Simulation summary

| Formula | Space group | Case | measured | Method | Remark | Result |
|---|---|---|---|---|---|---|
| AuCu3-type YPd₃ | - | - | a = 4.069 Å | DFT-PBEsol | - | density 10.14 g/cm³; mean distance to the nearest neighbour 2.870 Å; lattice constant a 4.058 Å; mean distance from the Pd site to its 12 nearest neighbours 2.870 Å |
| CaCdZn₂S₄ | Amm2, #38 | - | - | DFT-r2SCAN | - | lowest optical phonon at the zone centre (negative if imaginary) 48.52 cm⁻¹; mean electronic relative permittivity 5.015; long-wavelength refractive index (mean over directions) 2.239 |
| wakefieldite (yttrium orthovanadate) | - | - | density = 4.23 g/cm³ (single crystal, 300 K), a = 7.123, c = 6.292 Å (zircon type) | DFT-r2SCAN | - | density 4.229 g/cm³; mean distance to the nearest neighbour 1.810 Å; lattice constant a 7.131 Å; lattice constant c 6.297 Å; mean distance from Y to its 8 nearest neighbours 2.370 Å |
| monoclinic zirconia | - | at 5 GPa | ZrO2 (baddeleyite, P21/c) at ambient pressure: refractive index = 2.18 (at 589 nm, mean over polarisations) | HSE06+BSE | - | refractive index at 589 nm with excitons 2.323 |
| RhLi₂Ga | P4/mmm, #123 | - | - | AM05 | - | density of states within about 0.2 eV of the Fermi level 0.374 states/eV per atom; mean Fermi velocity 5.695 10⁵ m/s |
| Mg₂Sb₂SeS₃I₂ | Cm, #8 | - | - | DFT-PBEsol | - | mean electronic relative permittivity 9.162; long-wavelength refractive index (mean over directions) 3.027 |
| K₂SnHfSe₄ | P2/m, #10 | - | - | DFT-r2SCAN | - | volume 28.2 Å³/atom |
| Zr₄GaN₃ | Pm3̄m, #221 | - | - | DFT-PBEsol | without LO-TO splitting | top optical phonon 425 cm-1 |
| Ba₂PdPtH₈ | C2/m, #12 | - | - | DFT-r2SCAN | - | hole mass (harmonic mean over directions) 0.679 m_e |
| CaMgBiH | P4/nmm, #129 | - | - | LDA+SOC | - | volume 20.4 Å³/atom |
| Ru₃ZnGa₂ | P4/mmm, #123 | - | - | DFT-r2SCAN | - | energy of formation -0.18 eV/atom |
| Co₂GaBiO₆ | R3, #146 | - | - | PBEsol+U+SOC | not the ground state | net moment 0.52 μB/atom |